Simulation summary

When CdAs2 (No. 98) is calculated with HSE06 (remark: doubtful), the calculated widest band gap in the vicinity of the Fermi level is 0.926 eV and the calculated energy of the lowest unoccupied state relative to the highest occupied state is 0.926 eV. When it is measured, the band gap is 1.0 eV (approximate value, crystalline).

We ran HSE06 on a P substitutional on Sb (PSb) in AuNa2Sb (No. 63) (sublattice concentration 1/8) and found that its calculated widest band gap in the vicinity of the Fermi level is 0.650 eV and its calculated energy of the lowest unoccupied state relative to the highest occupied state is 0.650 eV.

When ordered Rb0.5Li0.5Cl (No. 63) is calculated with N12-SX, the calculated widest band gap in the vicinity of the Fermi level is 6.526 eV and the calculated energy of the lowest unoccupied state relative to the highest occupied state is 6.526 eV.

When an As substitutional on Se (AsSe) in Mg6S5Se (No. 12) (sublattice concentration 1/6) is calculated with r2SCAN+D4, the calculated widest band gap in the vicinity of the Fermi level is 2.021 eV and the calculated energy of the lowest unoccupied state relative to the highest occupied state is 0.424 eV.

When a neutral Se-on-Ge antisite defect (SeGe) in SnGeS2Se2 (No. 156) (calculated in a cell of 24 atoms) is calculated with rVV10, the calculated widest band gap in the vicinity of the Fermi level is 0.201 eV and the calculated energy of the lowest unoccupied state relative to the highest occupied state is 0.201 eV.

When AlGa2Ag3Se6 (No. 82) is calculated with vdW-DF-cx, the calculated widest band gap in the vicinity of the Fermi level is 0.771 eV and the calculated energy of the lowest unoccupied state relative to the highest occupied state is 0.771 eV.

We ran RS-DDH on Fe substituting for Mo (site 3 of 4) in Mo2SSe3 (Pmm2) (1 in 8) (remark: doubtful) and found that its calculated widest band gap in the vicinity of the Fermi level is 0.229 eV and its calculated energy of the lowest unoccupied state relative to the highest occupied state is 0.229 eV.

We ran HSE06 on an Ag substitutional on Sr (AgSr) (8-fold site) in Sr2B2S5 (No. 1) (sublattice concentration 1/8) and found that its calculated widest band gap in the vicinity of the Fermi level is 2.535 eV, its calculated energy of the lowest unoccupied state relative to the highest occupied state is 0.830 eV, its net spin magnetic moment per cell is 1 Bohr magnetons and its maximum local spin moment is 0.230 Bohr magnetons.

When cubic BaSi2 is calculated with HSE06, the calculated widest band gap in the vicinity of the Fermi level is 0.461 eV and the calculated energy of the lowest unoccupied state relative to the highest occupied state is 0.461 eV. Measurements on BaSi2 (phase not stated) find a band gap of 1.3 eV (indirect, approximate).

When a neutral O interstitial in Zn3S2Te (R3m) (24-atom cell) is calculated with r2SCAN0, the calculated widest band gap in the vicinity of the Fermi level is 2.304 eV and the calculated energy of the lowest unoccupied state relative to the highest occupied state is 2.304 eV.

We ran HSE06 on a neutral Ti vacancy (VTi) in TiCsTe2 (No. 15) (calculated in a cell of 32 atoms) and found that its calculated widest band gap in the vicinity of the Fermi level is 1.388 eV, its calculated energy of the lowest unoccupied state relative to the highest occupied state is 1.388 eV, its net spin magnetic moment per cell is 4 Bohr magnetons and its maximum local spin moment is 0.950 Bohr magnetons.

We ran vdW-DF-cx on a S substitutional on Se (SSe) (site 2 of 4) in wurtz-kesterite SnZnLi2Se4 (sublattice concentration 1/16) and found that its calculated widest band gap in the vicinity of the Fermi level is 1.665 eV and its calculated energy of the lowest unoccupied state relative to the highest occupied state is 1.665 eV. As measured, undoped SnZnLi2Se4 (monoclinic, Pc) has a band gap of 2.0 eV.

When a Pd substitutional on Ti (PdTi) in TiS3 (No. 11) (sublattice concentration 1/8) is calculated with HSE06, the calculated widest band gap in the vicinity of the Fermi level is 0.857 eV and the calculated energy of the lowest unoccupied state relative to the highest occupied state is 0.857 eV. Experimentally, undoped TiS3 (P21/m) has an optical gap of 1.0 eV (rounded literature value).

When a neutral Hg interstitial (Hg_i) in HgNa2Br4 (No. 65) (calculated in a cell of 28 atoms) is calculated with DD-r2SCANH (remark: doubtful), the calculated widest band gap in the vicinity of the Fermi level is 2.209 eV.

We ran HSE06 on Ba substituting for Sr in SrCa2WN4 (Pmn21) (1 in 4) and found that its calculated widest band gap in the vicinity of the Fermi level is 3.694 eV and its calculated energy of the lowest unoccupied state relative to the highest occupied state is 3.694 eV.

We ran HSE06 on ordered Mg0.75Zn0.25S (No. 215) and found that its calculated widest band gap in the vicinity of the Fermi level is 4.076 eV and its calculated energy of the lowest unoccupied state relative to the highest occupied state is 4.076 eV.